We ran r2SCAN+U shifted to the HSE06 gap on Rb3Mn2Cl4F3 (Imm2, orthorhombic) and found that its refractive index at long wavelengths is 1.61, its electronic permittivity is 2.60, its refractive index at 589 nm is 1.63, its birefringence at long wavelengths is 0.057, its birefringence at 589 nm is 0.062 and its Abbe number is 51.
We ran r2SCAN+rVV10 shifted to the HSE06 gap on DBTTF (C14H8S4) (Cc, monoclinic) and found that its refractive index at long wavelengths is 2.02, its electronic permittivity is 4.09, its refractive index at 589 nm is 2.14, its birefringence at long wavelengths is 0.644, its birefringence at 589 nm is 0.797 and its Abbe number is 9.4.
We ran r2SCAN+U shifted to the HSE06 gap on Mg2VO3 (P-3m1, trigonal) and found that its refractive index at long wavelengths is 1.91, its electronic permittivity is 3.64, its refractive index at 589 nm is 1.95, its birefringence at long wavelengths is 0.088, its birefringence at 589 nm is 0.110 and its Abbe number is 30.
When SrBiF5 (Pbcm, orthorhombic) is calculated with r2SCAN shifted to the HSE06 gap + spin-orbit coupling, the refractive index at long wavelengths is 1.64, the electronic permittivity is 2.70, the refractive index at 589 nm is 1.66, the birefringence at long wavelengths is 0.043, the birefringence at 589 nm is 0.046 and the Abbe number is 46.
When C11H13NO4 (P-1, triclinic) is calculated with r2SCAN+rVV10 shifted to the HSE06 gap, the refractive index at long wavelengths is 1.74, the electronic permittivity is 3.03, the refractive index at 589 nm is 1.79, the birefringence at long wavelengths is 0.354, the birefringence at 589 nm is 0.411 and the Abbe number is 20.
When Cs2BeGeSe4 (Fddd, orthorhombic) is calculated with r2SCAN+rVV10 shifted to the HSE06 gap, the refractive index at long wavelengths is 2.09, the electronic permittivity is 4.38, the refractive index at 589 nm is 2.18, the birefringence at long wavelengths is 0.149, the birefringence at 589 nm is 0.169 and the Abbe number is 16.
We ran r2SCAN+rVV10 shifted to the HSE06 gap on C12H10Cu3I3N6 (P-1, triclinic) and found that its refractive index at long wavelengths is 2.00, its electronic permittivity is 3.99, its refractive index at 589 nm is 2.11, its birefringence at long wavelengths is 0.281, its birefringence at 589 nm is 0.334 and its onset of direct absorption at 1 per μm is 2.75 eV.
We ran r2SCAN+rVV10 shifted to the HSE06 gap on Mg3BiSb (P21/m, monoclinic) and found that its refractive index at long wavelengths is 3.22, its electronic permittivity is 10.3, its refractive index at 589 nm is 4.04, its birefringence at long wavelengths is 0.090, its birefringence at 589 nm is 0.329 and its onset of direct absorption at 1 per μm is 1.43 eV.
When RbTlI2 (R-3m, rhombohedral) is calculated with r2SCAN+rVV10 shifted to the HSE06 gap, the refractive index at long wavelengths is 1.99, the electronic permittivity is 3.94, the refractive index at 589 nm is 2.07, the birefringence at long wavelengths is 0.018, the birefringence at 589 nm is 0.023 and the Abbe number is 16.
When Ca5O4(OH)2 (P-3m1) is calculated with r2SCAN+rVV10 shifted to the HSE06 gap, the refractive index at long wavelengths is 1.75, the electronic permittivity is 3.06, the refractive index at 589 nm is 1.77, the birefringence at long wavelengths is 0.003, the birefringence at 589 nm is 0.005 and the Abbe number is 45.
When Rb3MgMn2F9 (P-3m1, trigonal) is calculated with r2SCAN+U shifted to the HSE06 gap, the refractive index at long wavelengths is 1.49, the electronic permittivity is 2.22, the refractive index at 589 nm is 1.50, the birefringence at long wavelengths is 0.001, the birefringence at 589 nm is 0.001 and the Abbe number is 91.
Measurements on ZnSiAs2 (I-42d) find a refractive index of 3.1 (experimental value quoted from a compilation) and an electronic permittivity of 10.308 (in the basal plane). We ran r2SCAN shifted to the HSE06 gap on chalcopyrite zinc silicon diarsenide (I-42d, tetragonal) and found that its refractive index at long wavelengths is 3.22, its electronic permittivity is 10.4, its refractive index at 589 nm is 3.77, its birefringence at long wavelengths is 0.021, its birefringence at 589 nm is 0.069 and its onset of direct absorption at 1 per μm is 2.16 eV.
When C12H18Cl2N2O2 (P-1, triclinic) is calculated with r2SCAN+rVV10 shifted to the HSE06 gap, the refractive index at long wavelengths is 1.72, the electronic permittivity is 2.97, the refractive index at 589 nm is 1.76, the birefringence at long wavelengths is 0.274, the birefringence at 589 nm is 0.303 and the Abbe number is 27.
When Na7PaS6 (R3) is calculated with r2SCAN shifted to the HSE06 gap, the refractive index at long wavelengths is 1.98, the electronic permittivity is 3.90, the refractive index at 589 nm is 2.07, the birefringence at long wavelengths is 0.022, the birefringence at 589 nm is 0.026 and the Abbe number is 14.
As measured, SiO2 (amorphous, fused quartz) has a refractive index of 1.46 (visible). As measured, SiO2 (phase not stated) has an electronic permittivity of 2.3 (square of refractive index). As measured, SiO2 (quartz, P3121) has a size of the birefringence of 0.009 (approximate value). When SiO2 (C2/c) is calculated with r2SCAN shifted to the HSE06 gap, the refractive index at long wavelengths is 1.43, the electronic permittivity is 2.05, the refractive index at 589 nm is 1.44, the birefringence at long wavelengths is 0.002, the birefringence at 589 nm is 0.002 and the Abbe number is 89.
We ran r2SCAN shifted to the HSE06 gap on CdTi(SO4)3 (R3c, rhombohedral) and found that its refractive index at long wavelengths is 1.75, its electronic permittivity is 3.05, its refractive index at 589 nm is 1.80, its birefringence at long wavelengths is 0.020, its birefringence at 589 nm is 0.026 and its Abbe number is 20.
When C8H22MnSi2 (P-1, triclinic) is calculated with r2SCAN+rVV10 shifted to the HSE06 gap, the refractive index at long wavelengths is 1.66, the electronic permittivity is 2.77, the refractive index at 589 nm is 1.69, the birefringence at long wavelengths is 0.033, the birefringence at 589 nm is 0.040 and the Abbe number is 39.
When LiFeF6 (P42nm) is calculated with r2SCAN+U shifted to the HSE06 gap, the refractive index at long wavelengths is 1.82, the electronic permittivity is 3.33, the refractive index at 589 nm is 1.91, the birefringence at long wavelengths is 0.025, the birefringence at 589 nm is 0.028 and the Abbe number is 13.
We ran r2SCAN+U shifted to the HSE06 gap on KMnHP3O10 (P-1, triclinic) and found that its refractive index at long wavelengths is 1.62, its electronic permittivity is 2.62, its refractive index at 589 nm is 1.65, its birefringence at long wavelengths is 0.110, its birefringence at 589 nm is 0.143 and its Abbe number is 20.
When CsAl3P6O20 (Aea2) is calculated with r2SCAN shifted to the HSE06 gap, the refractive index at long wavelengths is 1.54, the electronic permittivity is 2.36, the refractive index at 589 nm is 1.55, the birefringence at long wavelengths is 0.011, the birefringence at 589 nm is 0.011 and the Abbe number is 89.
When KHg(CN)2I (Cmcm, orthorhombic) is calculated with r2SCAN+rVV10 shifted to the HSE06 gap, the refractive index at long wavelengths is 1.89, the electronic permittivity is 3.57, the refractive index at 589 nm is 1.96, the birefringence at long wavelengths is 0.045, the birefringence at 589 nm is 0.052 and the Abbe number is 16.
We ran r2SCAN+rVV10 shifted to the HSE06 gap on C20H19F (P-1) and found that its refractive index at long wavelengths is 1.81, its electronic permittivity is 3.26, its refractive index at 589 nm is 1.86, its birefringence at long wavelengths is 0.332, its birefringence at 589 nm is 0.389 and its Abbe number is 18.
We ran r2SCAN+rVV10 shifted to the HSE06 gap on Tl2YUSe4 (P2/m, monoclinic) and found that its refractive index at long wavelengths is 3.03, its electronic permittivity is 9.17, its refractive index at 589 nm is 2.53, its birefringence at long wavelengths is 0.485, its birefringence at 589 nm is 0.756 and its onset of direct absorption at 1 per μm is 1.02 eV.
We ran r2SCAN shifted to the HSE06 gap on strontium hexafluoroplumbate(IV) (SrPbF6) (Fm-3m, cubic) and found that its refractive index at long wavelengths is 1.38, its electronic permittivity is 1.91, its refractive index at 589 nm is 1.39, its Abbe number is 53, its onset of direct absorption at 1 per μm is 6.59 eV and its theoretical onset above band gap is 0.54 eV.